First-principles data

- ordered CoGe0.5Si0.5 (P2_1): PBEsol a-axis lattice constant 4.474 angstrom, length of lattice vector b 4.475 angstrom, cell parameter along the c axis 4.485 angstrom
- ordered Mg0.6Zn0.4S (I4/mmm), neutral Mg vacancy (site 2 of 2), supercell size: 50 atoms, reference: pure elements: r2SCAN formation enthalpy 5.4 eV
- PdTeSe (P3m1), (11-20) surface, 9.7 Å film: PBE (remark: doubtful: it includes the strain energy of another functional's geometry) E_surf 0.6 J/m²
- Ga5NP3As (Imm2), (100) surface, 7.5 Å film: PBEsol E_surf 0.8 J/m²
- HgGeN2 (P3m1): PBE near-Fermi-level density of states (DOS, window half-width ≈ 0.4 eV) 0.188 states/eV per atom
- ordered Mg0.5Zn0.5S0.5Se0.5(11-20) (R3m), slab thickness = 8.1 Å: PBE E_surf 0.3 J/m²
- YCuZn2 (Fm-3m): WC theoretical band gap 0.0 eV
- ordered Sn0.25Si0.25Ge0.5 (Pmn2_1), neutral antisite Ge on the Si sublattice, supercell of 32 atoms: PBEsol near-Fermi-level density of states (DOS, window half-width ≈ 0.4 eV) 0.058 states/eV per atom
- BaSrAu10 (P6/mmm): PBEsol near-Fermi-level density of states (DOS, window half-width ≈ 0.4 eV) 0.371 states/eV per atom
- BiSnSbTe4 (R3m), nanosheet, thickness of 2 layers: rev-vdW-DF2 (remark: doubtful) ionization potential (IP) 5.0 eV
- cubic aluminum phosphide(110), slab thickness = 15.6 Å: r²SCAN+rVV10 EA 4.5 eV
- GeSiO4 (P21), (001) surface, 14.1 Å film: PBE+D3(BJ) theoretical min. direct gap 2.890 eV
- zinc-blende cadmium telluride(110) (F-43m), slab thickness = 11.3 Å: PBE theoretical min. direct gap 1.247 eV [experiment: bulk CdTe (F-43m): band gap = 1.4 eV (298 K, direct)]
- ordered Hf0.5Zr0.5S1.5Se0.5 (Pm): PET-MAD-S 1.6+D3(BJ) (machine-learned potential) lowest zone-centre optic mode frequency (negative when imaginary) 66.23 1/cm
- face-centered cubic copper, Zn at a substitutional site, site fraction 1/27: PBE substitution energy E_sub -0.2 eV
- BiSbTe2 (P3m1), neutral Bi vacancy (site 2 of 3), 36-atom cell, from the pure elements: PBE+D3 (remark: doubtful: it includes the strain energy of another functional's geometry) formation enthalpy 1.6 eV
- InPN2 (P3m1), nanosheet, thickness of 2 layers: LDA theoretical band gap 0.0 eV
- HfZrN2 (P-6m2), neutral Zr vacancy, 36-atom cell, from the pure elements: PET-OMat-S (machine-learned potential) formation enthalpy 3.7 eV
- NbAgK2S4 (Fddd): PBE cell volume per atom 29 Å^3/atom [experiment: volume = 27.62 Å³/atom (diffraction)]
- Y3Sc4N7 (C2/m), neutral Y vacancy (site 2 of 2), supercell of 42 atoms: r²SCAN+rVV10 (remark: doubtful: the moment doesn't fit the electron count, so bands are partly filled on this k-mesh) theoretical widest gap in the density of states around E_F 0.799 eV, theoretical E_LUMO − E_HOMO 0.000 eV
- NiPd(10-10) (R-3m), slab thickness = 5.4 Å: PBE average nearest-neighbour interatomic distance 2.517 angstrom, geometric slab thickness excluding atomic radii 4.690 angstrom, shortest interatomic distance 2.427 angstrom
- Bi2In2Eu(10-10) (P-3m1), slab thickness = 9.2 Å: PBEsol vacuum work function 4.1 eV
- scandium aluminate(11-20) (R3c), slab thickness = 5.1 Å: RPBE (remark: doubtful: it includes the strain energy of another functional's geometry) E_surf 1.1 J/m²
- HgNa2O2, (110) thin film, ca. 7 Å thick, outermost mercury exchanged for lead: LAK EA 3.1 eV